First-principles data

NiAs-type IrSn (#194) by revTPSS => power reflection coefficient at 589 nm 59.10 %, refractive index n (λ = 589 nm) 2.126, optical extinction coefficient at a wavelength of 589 nm 3.320, refractive index n (λ = 193 nm) 1.498, optical extinction coefficient at a wavelength of 193 nm 2.394
HfAuGeSi (#129) by r2SCAN => computed band gap E_g 0.00 eV
ZrMoMgC (#186) by r2SCAN => density ρ 5.618 g/cm^3, nearest-neighbor distance averaged over all atoms 2.385 Å, unit cell dimension a 3.171 Å, unit-cell parameter c 15.17 Å, avg. distance from Zr to its 3 NNs 2.259 Å
LuScSe4 (P4mm), 1 + 1 superlattice by MS0 => average DOS within approximately ±0.4 eV of the Fermi level 0.149 states/eV per atom
CrB-type nickel monoboride by r2SCAN => V/N 7.9 Å3/atom [experiment: volume 8.02 Å³/atom (diffraction)]
MoWCo8Pt2 (#31), 2 + 2 superlattice by r2SCAN (remark: doubtful) => avg. distance from W to its 16 NNs 2.781 Å
TaCo4Cu (F-43m) by r2SCAN (remark: doubtful: two programs disagree under PBEsol) => optical extinction coefficient at a wavelength of 589 nm 3.549, optical extinction coefficient at a wavelength of 193 nm 2.303
Ca2CdZnSe2S2 (#25), 1 + 1 superlattice by PET-MAD-S 1.6+D3(BJ) (machine-learned potential) => ΔE_f -1.43 eV per atom
TaNbMn2Ni4 (#123), 1 + 1 superlattice by WC => average DOS within approximately ±0.4 eV of the Fermi level 0.801 states/eV per atom, spin polarisation in the vicinity of the Fermi level -28.42 %, maximum spin magnetic moment on a single atom 2.337 μB
HfTiGe2O8 (#13), 2 + 2 superlattice by r2SCAN => density ρ 7.004 g/cm^3, nearest-neighbor distance averaged over all atoms 1.822 Å, unit cell dimension a 4.780 Å, b 10.38 Å, unit-cell parameter c 4.776 Å, lattice angle β of the conventional cell 90.02 °
WPtRhCo (#28), 2 + 2 superlattice by HISS => average DOS within approximately ±0.4 eV of the Fermi level 0.434 states/eV per atom, spin polarisation in the vicinity of the Fermi level 5.68 %, maximum spin magnetic moment on a single atom 2.197 μB
NbMoIr2Co4 (#5), 2 + 2 superlattice by SevenNet-0 (machine-learned potential) => G_VRH 45.03 GPa, Hill-averaged Young's modulus 125.9 GPa, Poisson's ratio (Hill) 0.398, longitudinal sound speed in the polycrystalline material 4.550 km s⁻¹, polycrystalline transverse sound velocity 1.871 km s⁻¹, Debye temperature from elastic constants 267.7 K
CoPdMnNi (#156), 3 + 3 superlattice by PBEsol (remark: doubtful) => ΔE_f 0.13 eV per atom
Co2TiSi2 (#139) by BEEF-vdW => ΔE_f -0.57 eV per atom
boron monoselenide, two-dimensional structure, two layers, turned 180°, Se over a hollow by HSE06+D3 => IP 6.03 eV
Mg2PdAl (#194) by HSE06 => average DOS within approximately ±0.4 eV of the Fermi level 0.270 states/eV per atom
GeIBr (#156), 1 + 1 superlattice by LDA => computed band gap E_g 1.96 eV
V4PdIn (#65) by PBEsol => ΔE_f -0.12 eV per atom
δ-Pd2Al3 (#164) by HSE06 => average DOS within approximately ±0.4 eV of the Fermi level 0.197 states/eV per atom
AgIn3SbAsSe2 (#25), 1 + 1 superlattice by r2SCAN => density ρ 5.591 g/cm^3, nearest-neighbor distance averaged over all atoms 2.673 Å, unit cell dimension a 4.398 Å, b 4.399 Å, unit-cell parameter c 12.39 Å, avg. distance from Sb to its 4 NNs 2.790 Å
TaFe2Ni2Zn (Imm2), 1 + 1 superlattice by MACE-MPA-0 (machine-learned potential) => ΔE_f -0.12 eV per atom
Ta2Zn3Pt3 (#25), 1 + 1 superlattice by r2SCAN => average DOS within approximately ±0.4 eV of the Fermi level 0.504 states/eV per atom
SrPb2 (#164) by PET-OMAD-S (machine-learned potential) => bulk modulus K 31 GPa
Pt2SnGeO2 (#7), 1 + 1 superlattice by MACE-MPA-0 (machine-learned potential) => ΔE_f -0.72 eV per atom